[PBE] IrNi3Si4 (space group #6): formation enthalpy = -0.5 eV/atom
[PBEsol] ZnSiO3 (space group #44), started as Imm2: formation enthalpy = -2.2 eV/atom; vs experiment: ZnSiO3 (phase not stated): formation enthalpy -1262 kJ/mol
[SevenNet-0 (machine-learned potential)] SnGe7 (space group #156): formation enthalpy = 0.0 eV/atom
[PBE+U] EuPd2C2 (space group Fddd): formation enthalpy = 0.5 eV/atom
[PBE] TaNb2SbO10 (space group #99) (remark: doubtful: it includes the strain energy of another functional's geometry): formation enthalpy = -2.1 eV/atom
[PBE+D3(BJ)] MoSeS (space group P-6m2): formation enthalpy = -0.8 eV/atom
[PET-OMat-S (machine-learned potential)] MnFe3 (space group #25): formation enthalpy = 0.0 eV/atom
[PET-OMat-S (machine-learned potential)] SbTaAs2Cl2 (space group #187) (remark: doubtful: it includes the strain energy of another functional's geometry): formation enthalpy = -0.2 eV/atom
[PBEsol] NaLiS2 (space group P63/mmc): formation enthalpy = -0.9 eV/atom
[rVV10] ScPbPI2 (space group #187): formation enthalpy = -0.7 eV/atom
[r2SCAN] YAlN2 (space group #156) (remark: doubtful: it includes the strain energy of another functional's geometry): formation enthalpy = -1.4 eV/atom
[PBE] Li2VNbS6 (space group #146): formation enthalpy = -0.9 eV/atom
[r2SCAN] HfZrSi2O8 (space group P2): formation enthalpy = -3.2 eV/atom
[revTPSS] CdSn2O5 (space group #63) (remark: doubtful: it includes the strain energy of another functional's geometry): formation enthalpy = -1.5 eV/atom
[LAK] Ga3PAsSb (space group P3m1): formation enthalpy = -0.4 eV/atom
[SevenNet-0+D3(BJ) (machine-learned potential)] Be2SnSiN4 (space group #40): formation enthalpy = -0.8 eV/atom
[RPBE] Sc3InO6 (space group R3): formation enthalpy = -2.9 eV/atom
[PBEsol] SnHfSi2O8 (space group P3m1): formation enthalpy = -2.4 eV/atom
[SevenNet-l3i5 (machine-learned potential)] HfSiO4 (space group R-3m): formation enthalpy = -2.5 eV/atom; vs experiment: HfSiO4 (I41/amd): formation enthalpy -2050 kJ/mol (powder, 298 K, drop solution calorimetry)
[PBE] Nb2S5 (space group #139) (remark: doubtful: it includes the strain energy of another functional's geometry): formation enthalpy = -0.6 eV/atom
[LAK] B2 TiRu (space group #221): formation enthalpy = -0.9 eV/atom; vs experiment: formation enthalpy -154 kJ/mol (by calorimetry)
[PBE] LiAuS2 (space group #1): formation enthalpy = -0.4 eV/atom
[PBEsol] Hg2Mg2S3Se (space group #156): formation enthalpy = -0.8 eV/atom
[PBE+rVV10L] FeCu4 (space group #166) (remark: doubtful: it includes the strain energy of another functional's geometry): formation enthalpy = 0.1 eV/atom